Computed values

Task: estimate the vdW-DF-C09 result for Ca2Au4Zn3Ga intermetallic (P-4m2) (uniaxial [110] strain of -3%).
Answer: calculated E_g 0.00 eV

Task: estimate the HSE06+D3 result for C4H20B4Cl2N2O6 (P-1) (+2.4% strain along [010], no Poisson relaxation).
Answer: calculated direct band gap 5.477 eV

Q: What does DFT (PBEsol) give for ScRhGa intermetallic (Pnma)?
A: The unit cell dimension a is 6.568 Å, the cell length b is 4.300 Å, the length of lattice vector c is 7.055 Å, the density ρ is 7.253 g/cm3 and the average nearest-neighbour interatomic distance is 2.578 Å.

Q: What does PET-OMat-S (machine-learned potential) give for the silver bismuth selenide Ag3BiSe4 (Pmn21)?
A: The VRH shear modulus G is 8.47 GPa, the VRH-averaged elastic modulus E is 23.85 GPa, the total-energy difference E − E_Pc is -22.20 meV per atom, the polycrystalline Poisson's ratio ν (Hill average) is 0.408, the longitudinal sound speed in the polycrystalline material is 3.006 km s⁻¹ and the transverse sound velocity v_t of the polycrystalline aggregate is 1.184 km s⁻¹.

Q: What does r2SCAN meta-GGA give for MoAu3 intermetallic (R-3m)?
A: The C33 is 243.2 GPa, the C44 is 31.29 GPa, the polycrystalline Poisson's ratio ν (Hill average) is 0.438, the longitudinal sound speed in the polycrystalline material is 3.528 km s⁻¹, the transverse sound velocity v_t of the polycrystalline aggregate is 1.172 km s⁻¹ and the elastic Debye temperature θ_D is 154.6 K.

Task: estimate the WC result for the barium platinum nickel selenide Ba2PtNiSe6 (Fm-3m) (remark: doubtful: it includes the strain energy of another functional's geometry).
Answer: formation enthalpy -0.79 eV atom⁻¹

Q: What does HSE06 hybrid DFT give for MgPd2 intermetallic (Pnma)?
A: The average volume per atom is 15.4 Å^3/atom.

Q: What does DFT-LDA give for Y3C2 (R-3m) (on the lattice of Y3O2)?
A: The density of states within about 0.2 eV of the Fermi energy is 0.556 states/eV per atom.

Task: estimate the DFT (PBEsol) result for the barium zinc tungsten oxide Ba2ZnWO6 (R-3m).
Answer: average volume per atom 13.7 Å^3/atom
In experiments on Ba2ZnWO6 (Fm-3m), the volume is 13.37 Å³/atom (diffraction).

Q: What does TASK give for Li2Ba2SbBi (P-6m2)?
A: The electron effective mass is 0.38 m₀.

Q: What does DFT (PBEsol) give for the tantalum palladium antimonide Ta2PdSb3 (P-4m2) (remark: without LO-TO splitting)?
A: The highest Γ-point phonon frequency is 204 1/cm.

Task: estimate the PBEsol+D3 result for ZnCdGeSe4 (I-4) (under biaxial strain of -1.5% in the (001) plane).
Answer: electron effective mass 0.12 m₀